Calculated properties

Calculations on Hg4TeS3 in Pmn21 with r2SCANh yield a ΔEf of -0.2 eV per atom. With r2SCAN+rVV10, we obtain for copper(I) tetracyanoborate in P-43m a ΔEf of 0.2 eV per atom. Calculations on TaV2C in Cmcm with r2SCAN yield a ΔEf of -0.4 eV per atom. Calculations on Ba8HgN4 in R-3m with r2SCAN+rVV10 yield a ΔEf of -0.6 eV per atom. With r2SCAN+rVV10, we obtain for CaBi2Ta2O9 in I4/mmm a ΔEf of -2.6 eV per atom. Calculations on Cd2Ge2Sb3P in C2 with r2SCAN+rVV10 yield a ΔEf of 0.0 eV per atom. Calculations on RbDyO2 in R-3m with r2SCAN yield a ΔEf of -3.0 eV per atom. With r2SCAN+rVV10, we obtain for Ba3(BO3)As in P63/mmc a ΔEf of -2.6 eV per atom. With r2SCAN+rVV10, we obtain for Ba5In4Te4S7 in Imm2 a ΔEf of -1.6 eV per atom. Calculations on Ga2Se5 in C2/m with r2SCAN yield a ΔEf of -0.5 eV per atom. With r2SCAN+rVV10, we obtain for BiSbTe3 in P21/m a ΔEf of -0.2 eV per atom. With r2SCAN, we obtain for Hf3Ge2 in P4/mbm a ΔEf of -0.8 eV per atom. Calculations on HgCdBe2S4 in I-42m with r2SCAN+rVV10 yield a ΔEf of -0.8 eV per atom. Calculations on Pt5AlSb in P4/mmm with r2SCAN yield a ΔEf of -0.6 eV per atom. Calculations on magnesium zirconate in R3c with HSE06 yield a ΔEf of -3.2 eV per atom. Calculations on Pd3Zn4 in Immm with r2SCAN yield a ΔEf of -0.5 eV per atom. Experimentally, ZnSb (Pbca) has a formation enthalpy of -15.8 kJ/mol (at 298 K, by drop solution calorimetry). With r2SCAN, we obtain for orthorhombic zinc monoantimonide a ΔEf of -0.1 eV per atom. When ZrCo2 (Fd-3m) is measured, the formation enthalpy is -107 kJ/mol, or -0.371 eV/atom (298 K, direct synthesis calorimetry). Calculations on cubic Laves phase ZrCo2 with r2SCAN yield a ΔEf of -0.2 eV per atom. With r2SCAN+rVV10, we obtain for Mn3Fe in Immm a ΔEf of 0.0 eV per atom. With r2SCAN, we obtain for Nd2Co2In in Cmmm a ΔEf of -0.3 eV per atom. With r2SCAN+rVV10, we obtain for Au12HgSn6 in R-3 a ΔEf of -0.1 eV per atom. With r2SCAN+rVV10, we obtain for Ag2CdSiS4 in Pc a ΔEf of -0.6 eV per atom. Calculations on KSrNb2O6F in Ima2 with r2SCAN yield a ΔEf of -3.1 eV per atom. Calculations on LaPtSi2 in Cmcm with r2SCAN yield a ΔEf of -1.1 eV per atom. With HSE06, we obtain for Ge5Te6 in R-3 a ΔEf of 0.0 eV per atom. With r2SCAN+rVV10, we obtain for KAg3TeSe in C2/m a ΔEf of -0.4 eV per atom. Measurements on ZnTiO3 (R-3) find a formation enthalpy of -309.1 kcal/mol (298 K). Calculations on ilmenite-type zinc metatitanate in R-3 with r2SCAN+U+rVV10 yield a ΔEf of -2.7 eV per atom. With r2SCAN+U, we obtain for Zn3Ni3Sb4O16 in P21/c a ΔEf of -1.5 eV per atom. With B3LYP, we obtain for Ba3Hf2O7 in I4/mmm a ΔEf of -3.5 eV per atom. Calculations on CaLaMgTaO6 in P21 with r2SCAN yield a ΔEf of -3.4 eV per atom. Calculations on BiSb3Se6 in R3m with HSE06+D3 yield a ΔEf of -0.3 eV per atom. Calculations on ZrSnO4 in P2/c with r2SCAN yield a ΔEf of -2.8 eV per atom.